First-principles data

VTaO5 (Pm) was studied in r2SCAN+rVV10, where its calculated band gap equals 1.02 eV.
AuBe (Pm-3m) was studied in PBE, where its calculated band gap equals 0.00 eV. In experiments on AuBe (P213), the band gap is 0 eV (a metal, no gap).
Within PBE+D3(BJ), Mo2WTaS8 (Pmm2) (+0.8% uniaxial deformation along [001]) is found to have a calculated band gap of 0.00 eV.
Within PBEsol, HgCd3Se4 (Cm) (remark: doubtful: the gap is so narrow that the bands may be crossed or inverted) is found to have a calculated band gap of 0.13 eV.
β-NaS (P63/mmc) (+1% uniaxial strain along [0001], other dimensions held) was studied in HSE06, where its calculated band gap equals 2.33 eV.
Ga2InAs3 (I-4m2) was studied in HSE06, where its calculated band gap equals 0.90 eV.
AlB5N6 (Amm2) (at p = 8 GPa) was studied in PBE, where its calculated band gap equals 1.57 eV.
Within TPSS, AlIn2AsSb2 (F222) ((001) in-plane biaxial strain of +1.5%) is found to have a calculated band gap of 0.00 eV.
Within TPSS, PbSiGe2 (Pmm2) (-0.8% uniaxial deformation along [100]) is found to have a calculated band gap of 0.00 eV.
Within r2SCAN, La2LuAlO6 (C2/m) is found to have a calculated band gap of 4.26 eV.
Zn4MgS5 (I-4m2) was studied in PBEsol, where its calculated band gap equals 1.97 eV.
Within AM05, LaAsTe3 (P21/m) is found to have a calculated band gap of 0.00 eV.
monoclinic Ag2CO3 was studied in GW (G0W0@PBEsol), where its calculated band gap equals 1.80 eV. In the lab, Ag2CO3 (P21/m) shows a band gap of 2.5 eV (monoclinic).
Within GW (G0W0@PBE), AlGaCu2O4 (P-3m1) is found to have a calculated band gap of 2.56 eV. Experimentally, CuAl0.5Ga0.5O2 (alloy, R-3m) has a band gap of 2.84 eV (optical absorption).
Within PBE+D3(BJ), KCsFCl (P4/mmm) is found to have a calculated band gap of 4.38 eV.
InGaN2 (P4/mmm) (on the lattice of InScN2) was studied in PBEsol, where its calculated band gap equals 0.00 eV. Experiment gives In0.5Ga0.5N (alloy, wurtzite, P63mc) a band gap of 1.75 eV (film, 295 K, optical absorption).